| Compound | Symmetry | Case | measured | Theory | Cell volume per atom [Å³ per atom] |
|---|---|---|---|---|---|
| ordered Sc0.75Al0.25N | C2/m | - | - | PET-OMAD-S+D3(BJ) (machine-learned potential) | 10 |
| Ga2NP | P-4m2 | - | - | PBEsol+D3 | 16 |
| CrAlB3 | Cm | -2% biaxial strain in the (001) plane | - | DFT (PBEsol) | 9 |
| SnSi2Ge3 | P3m1 | - | - | DFT (PBEsol) | 24 |
| boron arsenide | P63/mmc | -0.5% biaxial strain in the (0001) plane | unstrained BAs (F-43m): volume = 13.63 Å³/atom (diffraction) | DFT-LDA | 17 |
| BaSrHfTiO6 | F-43m | at 20 GPa | - | CHGNet 0.3.0 (machine-learned potential) | 12 |
| Ba2Fe7Cd3O14 | C2/m | - | - | PBE+U | 14 |
| ThZr2O6 | P-31m | - | - | DFT (r2SCAN) | 14 |
| Ni2OS | P-6m2 | at 10 GPa | - | LAK | 11 |
| GeSi2C2 | R3m | - | - | DFT-LDA | 12 |
| Pb2HfTiO6 | P4mm | - | - | MACE-MPA-0 (machine-learned potential) | 14 |
| ordered Ta0.5Nb0.5P | Fmm2 | - | - | DFT (PBEsol) | 16 |
| Sc2InN3 | P-3m1 | - | - | DFT-LDA | 11 |
| SrTi2SnO6 | P4/mmm | - | - | DFT (PBEsol) | 12 |
| AgNi2In | F-43m | - | - | DFT (PBEsol) | 14 |
| PrNi4Bi12 | Im-3 | - | - | DFT (PBE) | 27 |
| ordered MgS0.75Te0.25 | Cm | at 4 GPa | - | DFT (PBE) | 24 |
| CaSn2ZnO4 | P4mm | at 2 GPa | - | r2SCAN+rVV10 | 14 |
| RuNiSi4 | R-3m | - | - | DFT (r2SCAN) | 14 |
| ZrTa8AlC6 | P-6m2 | +0.8% biaxial strain in the (0001) plane | - | DFT (PBEsol) | 13 |
| ScPb2SbO6 | P4/mmm | +3.6% biaxial strain in the (100) plane | - | r2SCAN+rVV10 | 14 |
| PbSnTe2 | Pmm2 | - | - | DFT (r2SCAN) | 34 |
| TlNdTe2 | R-3m | - | - | SevenNet-l3i5 (machine-learned potential) | 37 |
| YSc2InN4 | P4mm | -1.5% biaxial strain in the (001) plane | - | PET-MAD-S 1.6 (machine-learned potential) | 12 |